As measured, GeS2 (I-42d) has a volume of 22.88 Å³/atom (diffraction).
Q: What does r2SCAN give for GeS2 (space group Pnnm)?
A: The cell volume per atom is 22.2 Å³ per atom.

Task: estimate the MACE-MPA-0 (machine-learned potential) result for Ti4N (space group Cmmm).
Answer: cell volume per atom 14.5 Å³ per atom

Task: estimate the HSEsol result for Ge3C (space group R-3m).
Answer: cell volume per atom 16.8 Å³ per atom

Q: What does PBEsol give for MgZnO2 (space group I41/amd) (-2.25% biaxial strain in the (001) plane)?
A: The cell volume per atom is 9.3 Å³ per atom.

Task: estimate the MS-B86bl result for YTiNbIr2 (space group I-4m2).
Answer: cell volume per atom 19.7 Å³ per atom

Task: estimate the PET-OMAD-S (machine-learned potential) result for YVSe4 (space group I41/amd).
Answer: cell volume per atom 26.9 Å³ per atom

Q: What does optPBE-vdW give for TeSe2 (space group C2/m) (uniaxial strain ε = -1% along [001])?
A: The cell volume per atom is 29.3 Å³ per atom.

Task: estimate the MACE-MPA-0 (machine-learned potential) result for Ca2LaTaO6 (space group C2/m).
Answer: cell volume per atom 14.6 Å³ per atom

Task: estimate the r2SCAN-L result for Zr4Si2CN (space group P-3m1).
Answer: cell volume per atom 15.9 Å³ per atom

Task: estimate the PET-OMat-S (machine-learned potential) result for PdAuZn (space group Cm) (biaxially strained by -2.25% in the (001) plane).
Answer: cell volume per atom 15.5 Å³ per atom

Task: estimate the r2SCAN result for SiTeS (space group I212121).
Answer: cell volume per atom 28.7 Å³ per atom

Q: What does r2SCAN give for ZrIn2Ga (space group I4/mmm) (under 1.5 GPa)?
A: The cell volume per atom is 20.3 Å³ per atom.

Task: estimate the BEEF-vdW result for VIr2Rh (space group P4/mmm) (biaxially strained by -2% in the (110) plane).
Answer: cell volume per atom 13.7 Å³ per atom

Q: What does SevenNet-0 (machine-learned potential) give for ZrMo2B2 (space group I4/mmm)?
A: The cell volume per atom is 13.0 Å³ per atom.

Q: What does r2SCAN give for La3AuS6 (space group P-1) (biaxially strained by -2.4% in the (001) plane)?
A: The cell volume per atom is 25.6 Å³ per atom.

Task: estimate the Stillinger-Weber (force field) result for Cd3HgZn2Se6 (space group P1).
Answer: cell volume per atom 26.0 Å³ per atom

Task: estimate the r2SCAN result for cubic Ca2Sn (uniaxial strain ε = -2% along [001]).
Answer: cell volume per atom 35.4 Å³ per atom

Q: What does rVV10 give for InSe (space group C2/m) (remark: doubtful: it relaxed to a cell whose proportions differ from the given one's by over 8%)?
A: The cell volume per atom is 28.0 Å³ per atom.

Q: What does r2SCAN give for Sb2SSe2 (space group Pnnm)?
A: The cell volume per atom is 27.7 Å³ per atom.

Q: What does SG4 give for BaGa4Si3 (space group P4/mmm)?
A: The cell volume per atom is 19.7 Å³ per atom.

Q: What does PET-OMAD-S (machine-learned potential) give for Ca2Zn2SiGa (space group P-6m2)?
A: The cell volume per atom is 20.6 Å³ per atom.

Measurements on unstrained Sr2OI2 (Ibam) find a volume of 31.09 Å³/atom (173 K, diffraction).
Q: What does SCAN+rVV10 give for Sr2OI2 (space group Ibam) (biaxially strained by -1% in the (100) plane)?
A: The cell volume per atom is 31.4 Å³ per atom.

Q: What does PET-MAD-S 1.6 (machine-learned potential) give for Ti8PbGe3 (space group Imm2)?
A: The cell volume per atom is 16.6 Å³ per atom.

Q: What does SevenNet-0 (machine-learned potential) give for A15 V3As?
A: The cell volume per atom is 13.4 Å³ per atom.